Formula	Space group	Case	Method	Remark	Volume [Å³ per atom]	expt.
TaNbTe$_5$	Pm	under an applied pressure of 4 GPa	PET-OMAD-S (machine-learned potential)	doubtful	32	-
Al4Sb3As	P-43m	-	GGA-PBE	-	28	-
SnGeSi$_4$N$_8$	Pm	-0.5% biaxial strain parallel to (001)	MACE-MPA-0 (machine-learned potential)	-	12	-
K$_2$AgCoF$_6$	Fm-3m	+0.5% biaxial strain parallel to (001)	GGA-PBE	doubtful	16	-
Na2AgSn	P63/mmc	+0.75% uniaxial strain along [0001]	GGA-PBE	-	27	-
YScO3	R-3c	-	r2SCAN meta-GGA	-	12	-
W3VS8	Pmm2	-1.6% uniaxial strain along [100]	PBE+D3(BJ)	-	17	-
AlB$_7$N$_8$	Pmm2	under an applied pressure of 2 GPa	PBE+D3(BJ)	-	9	-
Ge2Si9C	P3m1	-0.8% biaxial strain in the (0001) plane	PBE+D3	-	19	-
ordered Zr$_{0.5}$Ti$_{0.5}$Pb	Pmma	+2% uniaxial strain parallel to [100]	DFT-LDA	-	21	-
In$_2$GaAlP$_4$	P3m1	ordered P3m1 structure with 20% unlike-atom pairs	GGA-PBE	-	24	-
Na$_2$CoSnO$_4$	C2/m	-2% biaxial strain parallel to (001)	PET-OMat-S (machine-learned potential)	-	11	-
CdBe$_3$S$_4$	P3m1	-	PET-OMat-S+D3(BJ) (machine-learned potential)	-	16	-
Fe$_3$Co$_2$Pt	P4/mmm	-	revTPSS	-	12	-
ordered Mg$_{0.5}$Zn$_{0.5}$O	P3m1	-1% biaxial strain parallel to (0001)	DFT-LDA	-	12	-
HfWSbP	Imm2	-	GGA-PBE	-	19	-
Y$_2$PBrCl$_2$	Pmmm	-	GGA-PBEsol	-	27	-
bct In	-	-	GGA-PBEsol	-	26	volume 26.14 Å³/atom (diffraction)
HfPtS4	P2/m	+2% biaxial strain in the (100) plane	PET-MAD-S 1.6+D3(BJ) (machine-learned potential)	-	21	-
Ba$_2$ZrSnO$_6$	Fm-3m	-	RPBE	-	15	-
Ti$_4$Pt$_3$NiGe$_4$	R3m	-	MACE-MPA-0 (machine-learned potential)	-	17	-
Mg$_5$ZnO$_6$	C2/m	-1.2% uniaxial strain parallel to [100]	DFT-LDA	-	9	-
Sn$_3$S$_2$Se$_4$	R3	under an applied pressure of 1 GPa	PBE+D3(BJ)	-	24	-
Al$_5$GaN$_6$	P31m	-1.5% uniaxial strain parallel to [0001]	PET-OMat-S (machine-learned potential)	-	11	-